How well do first-principles methods describe PtBi2 (P31m)?

Resistivity at 300 K. Calculations give 56.17 μΩ cm with DFT-r2SCAN. In the lab it is 76.8 μΩ cm (trigonal layered, single crystal, in the basal plane, 300 K, four-probe transport).